| compound | symmetry | system | theory | remark | result | experiment |
|---|---|---|---|---|---|---|
| ScSb3Se4Te2 | R3m | - | PBE+D3(BJ) | - | calculated smallest valence-to-conduction band gap at the same k-point 0.177 eV | - |
| delta-hafnium(III) nitride | - | - | PBEsol | doubtful | K0 286 GPa | bulk modulus 306 GPa (rock salt) |
| WMoS3Se | P3m1 | -1.5% uniaxial strain along [1-100] | PET-OMat-S+D3(BJ) (machine-learned potential) | - | strain energy per atom 2.689 meV/atom; stress along the uniaxial loading direction (positive for tension) -3.146 GPa | - |
| Al3V3N8 | P-6 | under uniaxial strain of +1.6% in the [1-100] direction | MACE-MPA-0 (machine-learned potential) | - | volume 13 Å^3/atom | - |
| MoSTe | P63mc | - | vdW-DF | - | volume 24 Å^3/atom | - |
| wurtzite aluminum monophosphide | - | under uniaxial strain of +2% in the [1-100] direction | PBEsol | without LO-TO splitting | highest-frequency Γ mode without LO–TO splitting 427 cm⁻¹ | - |
| Ti2TaCo6Al3 | Pmm2 | - | EAM (force field) | - | K0 144 GPa | - |
| BaMnSb2 | I4/mmm | under uniaxial strain of -1.5% in the [001] direction | PBEsol | - | largest atomic spin magnetic moment 3.605 μB; strain energy per atom 0.849 meV/atom; stress along the uniaxial loading direction (positive for tension) -0.652 GPa | BaMnSb2 (I4/mmm): ordered moment 3.95 μB (for Mn, at 4 K, by neutron diffraction, on a single crystal) |
| scheelite-type AgTcO4 | I41/a | +3% uniaxial strain along [001] | r²SCAN+SOC | - | strain energy per atom 1.017 meV/atom; stress along the uniaxial loading direction (positive for tension) 0.779 GPa | - |
| KLiAu2S2 | Amm2 | -0.8% biaxial strain in the (001) plane | PBE+D3(BJ) | - | volume 23 Å^3/atom | - |
| SbB2N3 | Cmcm | at p = 4 GPa | rev-vdW-DF2 | - | a 2.686 Å; cell length b 17.24 Å; c-axis length 5.589 Å; mass density 4.759 g/cm³; average distance from each atom to its closest neighbor 1.551 Å; average Sb-site bond length (3 nearest neighbors) 2.234 Å | - |
| MoNbSe4 | P-6m2 | at p = 2 GPa | PBE+D3(BJ) | - | volume 20 Å^3/atom | - |
| rock-salt sodium iodide | - | - | GLLB-SC | - | average electron effective mass 0.31 m0 | - |
| VTiSi2 | Cmmm | on the lattice of HfTiSi2 | PW91 | - | calculated band gap 0.0 eV | - |
| Hg2ZnTe3 | I-4m2 | - | PBE | doubtful | elastic tensor component C44 21.18 GPa; Poisson's ratio (Hill) 0.332; polycrystalline P-wave velocity 2.897 km/s; aggregate shear-wave velocity VS 1.453 km/s; Debye temperature from elastic wave velocities 148.9 K | - |
| ordered MoSe1.5Te0.5 | P3m1 | - | PET-OMAD-S+D3(BJ) (machine-learned potential) | - | volume 20 Å^3/atom | - |
| indium monophosphide | - | (001) plane strained biaxially by -1.5% | PBEsol | without LO-TO splitting | highest-frequency Γ mode without LO–TO splitting 307 cm⁻¹ | unstrained InP (zinc blende (B3), F-43m): highest zone-centre phonon 306.9 cm⁻¹ (confocal micro-Raman) |
| chalcopyrite CGSe | - | - | PBEsol | doubtful: the gap is so narrow that the bands may be crossed or inverted | calculated band gap 0.1 eV | band gap 1.63 eV |
| NiAuSi4 | P4/mmm | at p = 4.5 GPa | PBEsol | - | volume 15 Å^3/atom | - |
| MgSc2SiO6 | P-6m2 | at p = 3 GPa | PBE | - | calculated band gap 2.2 eV | - |
| ZrTaSi4 | F222 | - | SCAN | - | calculated band gap 0.0 eV | - |
| CaMg2PBi | P3m1 | (11-20) biaxial strain, ε∥ = +3.6%, ε⊥ = 0 | GW (G₀W₀@LDA) | - | calculated band gap 0.6 eV | - |
| CrPS4 | - | sheet | rVV10 | - | magnetization M 0.5 μ_B/atom | - |
| ditantalum pentoxide | Cmmm | - | PBEsol | - | volume 14 Å^3/atom | Ta2O5 (Pmmm): volume 12.73 Å³/atom (diffraction) |